DFT results

Crystal & Symmetry & Method & Bulk modulus [GPa] & measured \\
\hline
cementite-type Co$_{3}$C & - & r²SCAN & 250 & bulk modulus = 237 GPa (synchrotron XRD in a diamond anvil cell) \\
NiSb$_{2}$ & Pnnm & r²SCAN & 96 & - \\